Simulation summary

Nb$_{4}$TiC$_{2}$N$_{3}$ (No. 187) was studied in GGA-PBE, where its density equals 7.312 g/cm³, its mean distance to the nearest neighbour equals 2.215 Å, its lattice constant a equals 2.994 Å, its lattice constant c equals 14.20 Å and its mean distance from the Ti site to its 6 nearest neighbours equals 2.231 Å. TaPtAl$_{2}$ (No. 26) was studied in GGA-PBEsol, where its density equals 11.44 g/cm³, its mean distance to the nearest neighbour equals 2.710 Å, its lattice constant a equals 4.526 Å, its lattice constant b equals 5.674 Å, its lattice constant c equals 4.861 Å and its mean distance from the Ta site to its 12 nearest neighbours equals 2.814 Å. Within r2SCAN meta-GGA, GeO2 (I4/mmm) is found to have a density of 2.720 g/cm³, a mean distance to the nearest neighbour of 1.719 Å, a lattice constant a of 9.549 Å, a lattice constant c of 5.605 Å and a mean distance from the Ge site to its 4 nearest neighbours of 1.722 Å. In the lab, GeO2 (phase not stated) shows a density of 4.228 g/cm³ (298 K). Within GGA-PBEsol, Sn3C5 (P-43m) is found to have a density of 6.753 g/cm³, a mean distance to the nearest neighbour of 1.844 Å, a lattice constant a of 4.677 Å and a mean distance from the C site to its 4 nearest neighbours of 1.967 Å. Ag (R-3m) was studied in GGA-PBEsol, where its density equals 10.76 g/cm³, its mean distance to the nearest neighbour equals 2.850 Å, its lattice constant a equals 2.850 Å, its lattice constant c equals 21.29 Å and its shortest distance from Ag to another atom equals 2.850 Å. When Ag (cubic, Fm-3m) is measured, the density is 10.49 g/cm³. Ca$_{2}$TiSnO$_{6}$ (No. 87) was studied in DFT-LDA, where its density equals 4.955 g/cm³, its mean distance to the nearest neighbour equals 2.032 Å, its lattice constant a equals 5.401 Å, its lattice constant c equals 7.875 Å and its mean distance from the Ca site to its 12 nearest neighbours equals 2.747 Å. RhCu (No. 187) was studied in GGA-PBEsol, where its density equals 10.87 g/cm³, its mean distance to the nearest neighbour equals 2.614 Å, its lattice constant a equals 2.625 Å, its lattice constant c equals 4.261 Å and its mean distance from the Rh site to its 12 nearest neighbours equals 2.620 Å. Within r2SCAN meta-GGA, BAl3N4 (Cm) is found to have a density of 3.308 g/cm³, a mean distance to the nearest neighbour of 1.731 Å, a lattice constant a of 10.83 Å, a lattice constant b of 2.992 Å, a lattice constant c of 5.169 Å and a β of the conventional cell of 117.7 °. Within GGA-PBEsol, c-boron monophosphide (-2.4% biaxial strain in the (110) plane) is found to have a density of 3.130 g/cm³, a mean distance to the nearest neighbour of 1.919 Å, a shortest distance from B to its first shell of neighbours of 1.919 Å, a longest distance from B to its first shell of neighbours of 1.943 Å and a strain normal to the (110) plane of 0.737 %. When unstrained BP (cubic, F-43m) is measured, the density is 2.9 g/cm³ (298 K). rutile-type zirconium(IV) oxide was studied in GGA-PBEsol, where its density equals 5.365 g/cm³, its mean distance to the nearest neighbour equals 2.097 Å, its lattice constant a equals 4.852 Å, its lattice constant c equals 3.240 Å and its mean distance from the Zr site to its 6 nearest neighbours equals 2.098 Å. Measurements on ZrO2 (α, monoclinic, P21/c) find a density of 5.68 g/cm³ (293 K). rock-salt hafnium(III) nitride was studied in DFT-LDA, where its density equals 14.37 g/cm³, its mean distance to the nearest neighbour equals 2.232 Å, its lattice constant a equals 4.464 Å and its mean distance from the N site to its 6 nearest neighbours equals 2.232 Å. Experimentally, HfN (Fm-3m) has a density of 13.9 g/cm³ (cubic) and a = 4.527 Å (powder X-ray diffraction). Within GGA-PBE, Na$_{3}$CuI$_{4}$ (No. 166) is found to have a density of 4.224 g/cm³, a mean distance to the nearest neighbour of 3.123 Å, a lattice constant a of 4.429 Å, a lattice constant c of 44.45 Å and a mean distance from the Na site to its 6 nearest neighbours of 3.224 Å. ZrHf$_{2}$SiO$_{8}$ (No. 3) was studied in GGA-PBE, where its density equals 7.476 g/cm³, its mean distance to the nearest neighbour equals 1.915 Å, its lattice constant a equals 4.778 Å, its lattice constant b equals 5.545 Å, its lattice constant c equals 5.071 Å and its β of the conventional cell equals 92.26 °. Within GGA-PBEsol, elemental tin (No. 206) is found to have a density of 6.284 g/cm³, a mean distance to the nearest neighbour of 2.850 Å, a lattice constant a of 7.947 Å and a mean distance from the Sn site to its 4 nearest neighbours of 2.851 Å. Experimentally, Sn (body-centred tetragonal, I41/amd) has a density of 7.28 g/cm³. Within GGA-PBEsol, Ta$_{2}$VSi$_{6}$ (No. 21) is found to have a density of 7.790 g/cm³, a mean distance to the nearest neighbour of 2.515 Å, a lattice constant a of 4.671 Å, a lattice constant b of 8.190 Å, a lattice constant c of 6.479 Å and a mean distance from the V site to its 10 nearest neighbours of 2.632 Å. Within GGA-PBEsol, Ag4GeSiSb4 (Amm2) is found to have a density of 7.335 g/cm³, a mean distance to the nearest neighbour of 2.643 Å, a lattice constant b of 3.098 Å, a lattice constant c of 11.69 Å and a mean distance from the Ag site to its first shell of neighbours of 2.919 Å.